How well do first-principles methods describe EuCd2As2 (P-3m1)?

Net moment: calculated: r²SCAN+rVV10 1.398 μB/atom; r2SCAN 1.397 μB/atom; LDA 1.39 μB/atom; RPBE 1.399 μB/atom; PBEsol 1.395 μB/atom; LDA (VWN) 1.391 μB/atom; PBE 1.394 μB/atom | lab: 1.42 μB (saturation moment per atom, trigonal layered, in a saturating field, 2 K, SQUID magnetisation); 1.4 μB (saturation moment per atom, trigonal layered, 4 K, magnetometry)
Lattice constant c: calculated: PBE 7.253 Å; PBEsol 7.078 Å | lab: 7.325 Å (trigonal, CaAl2Si2-type, single crystal, 300 K, single-crystal X-ray diffraction); 7.327 Å (trigonal layered, powder XRD Rietveld refinement); 7.33 Å (trigonal CaAl2Si2-type, single crystal, 300 K, single-crystal x-ray diffraction); 7.333 Å (trigonal CaAl2Si2-type, single crystal, 300 K, single-crystal X-ray diffraction)
Lattice constant a: calculated: PBEsol 4.418 Å; PBE 4.508 Å | lab: 4.442 Å (trigonal CaAl2Si2-type, single crystal, 300 K, single-crystal X-ray diffraction); 4.441 Å (trigonal P-3m1, powder XRD); 4.432 Å (trigonal hP5, 100 K, synchrotron powder XRD); 4.44 Å (trigonal CaAl2Si2-type, powder XRD)